DFT results

compound, symmetry, system, experimental value, theory, remark, result
Li2TaNbO6, R3, "W substituting for Nb, 1 in 4", -, DFT (r2SCAN), -, total magnetization of the cell 1 μB; maximum spin magnetic moment on a single atom 0.675 μB
TaWS2Se2, Cm, "sheet, 1 layer", -, PBE+D3(BJ), -, average nearest-neighbor distance 2.477 angstrom; z_max − z_min of the atomic positions 3.392 angstrom; lattice constant a 3.304 angstrom; b-axis length 5.729 angstrom
In₂BAlSb₄, Pm, -, -, MACE-MPA-0 (machine-learned potential), -, volume 29.9 A^3/atom
Al6Co2Ni, P-31m, -, -, DFT-PBEsol, -, DOS near E_F (about ±0.4 eV) 0.587 states/eV per atom; spin polarization P close to the Fermi level -17.14 %; maximum spin magnetic moment on a single atom 0.577 μB; excess enthalpy over a mechanical mixture of P3̄m1 Al₂Ni and P3̄m1 Al₂Co 6.776 meV/atom
layered hexagonal AlN(101̄0), -, 8.6 Å slab, -, PET-OMat-S+D3(BJ) (machine-learned potential), -, γ_surf 2.33 J m⁻²
NiFe₂(101̄1), P3̄m1, 5.9 Å slab, -, DFT-PBEsol, -, average nearest-neighbor distance 2.388 angstrom; slab thickness between the outermost nuclei 3.973 angstrom; minimum distance between any two atoms 2.382 angstrom
SiGeN₂O, P2₁, -, -, DFT-PBEsol, -, excess enthalpy over a mechanical mixture of Cmc21 Si₂N₂O and Cmc21 Ge₂N₂O 2.538 meV/atom
ordered W₀.₅Mo₀.₅Si₂, Cmme, -, -, DFT-PBE, -, DOS near E_F (about ±0.4 eV) 0.128 states/eV per atom
Al2CS, P3m1, "(11-20) surface, 6.9 Å film", -, HSE06@PBE, -, EA 3.01 eV
ordered WS₀.₂₅Se₁.₇₅, Cm, "2D sheet, 1 monolayer", -, r2SCAN+D3(BJ), -, cleaving energy 0.45 J m⁻²
GaAl2As2Sb, P3m1, -, -, PET-OMat-S+D3(BJ) (machine-learned potential), -, elastic constant C44 31.31 GPa; polycrystalline Poisson's ratio ν (Hill average) 0.267; empirically estimated Vickers hardness 5.185 GPa; longitudinal wave velocity of the polycrystalline aggregate 4.956 km s⁻¹; transverse elastic wave velocity in the polycrystal 2.795 km s⁻¹; Debye temperature from elastic constants 317.0 K
perovskite SnBaO₃, -, "neutral Sn vacancy, 40-site supercell, all Δμ = 0 relative to the elemental phases", -, MS2, doubtful: it includes the strain energy of another functional's geometry, formation energy 11.47 eV
Zn₃Cd₃S₄Se₂, P3m1, -, -, DFT-PBE, -, lattice constant a 4.081 angstrom; c-axis lattice parameter 20.14 angstrom
Ge4Te3Se, -, sheet, -, HSEsol, -, EA 3.33 eV
MoTaS₄, -, "neutral Ta vacancy in a sheet, 36-site supercell", -, DFT (r2SCAN), -, DOS near E_F (about ±0.4 eV) 0.519 states/eV per atom
LiNa₂N₃O₆, Imm2, -, -, HSE06@PBE, -, calculated minimum direct band gap 4.311 eV
Mo₂BiAgO₈, I4̄, -, -, DFT (r2SCAN), -, calculated maximum gap around the Fermi energy 2.289 eV; calculated E_LUMO − E_HOMO 2.289 eV
β-HgCu₂I₄(101), I4̄2m, 5.6 Å slab, -, DFT-PBE, -, γ_surf 0.06 J m⁻²
NbP(110), I4₁md, 4.7 Å slab, -, TPSS, -, WF 4.57 eV
rock-salt ZnO, Fm3̄m, -, "ZnO (hexagonal, P63mc): formation enthalpy = -350.5 kJ/mol (298 K)", rSCAN, doubtful: it includes the strain energy of another functional's geometry, formation energy from the elements -1.52 eV per atom
ZrSiC₂(112̄0), P3m1, 6.6 Å slab, -, hybrid DFT (HSE06), "doubtful: the cells may differ in a second way, such as a distortion that only some of them made, so their differences needn't come from the stated change", calculated energy band gap 1.24 eV
alpha-cristobalite SiO2, P41212, "(001) surface, 8.8 Å film", SiO2 (phase not stated): mean surface energy = 0.307 J/m² (silica), DFT (LDA), doubtful: it includes the strain energy of another functional's geometry, γ_surf 2.14 J m⁻²
Si₂GeC, P6₃mc, -, -, SevenNet-0 (machine-learned potential), doubtful: it relaxed to a cell whose proportions differ from the given one's by over 8%, formation energy from the elements 0.24 eV per atom
LaYRe4Si2C2, Amm2, -, -, DFT-PBE, -, calculated density 10.83 g/cc; average nearest-neighbor distance 2.229 angstrom; lattice constant a 7.334 angstrom; b-axis length 4.013 angstrom; c-axis lattice parameter 10.97 angstrom; average distance from Y to its 4 nearest neighbors 2.714 angstrom
Al₂BiLaO₆(100), I4̄2m, 10.7 Å slab, -, DFT-PBE, -, EA 3.47 eV
KCsTe₃(110), Cmc2₁, 20.8 Å slab, -, PBE+D3, -, E_vac − E_VBM 4.29 eV
NiAl5, P2/m, "(001) surface, 6.5 Å film", -, DFT (r2SCAN), -, γ_surf 0.95 J m⁻²
AlIn₂NSb₂(100), I4̄m2, 8.2 Å slab, -, DFT-PBEsol, -, average nearest-neighbor distance 2.398 angstrom; slab thickness between the outermost nuclei 6.986 angstrom; minimum distance between any two atoms 2.107 angstrom
SnInAg(112̄0), P3m1, 3.5 Å slab, -, DFT (LDA), -, calculated energy band gap 0.00 eV
Hf₂LaNaO₆, I4̄2m, -, -, DFT-PBEsol, -, calculated energy band gap 3.93 eV
β-MoSi₂, -, -, MoSi2 (I4/mmm): volume = 13.42 Å³/atom (diffraction), DFT (r2SCAN), -, volume 13.3 A^3/atom
SnMgAs₂(112̄0), R3m, 6.4 Å slab, -, MACE-MPA-0 (machine-learned potential), -, γ_surf 0.47 J m⁻²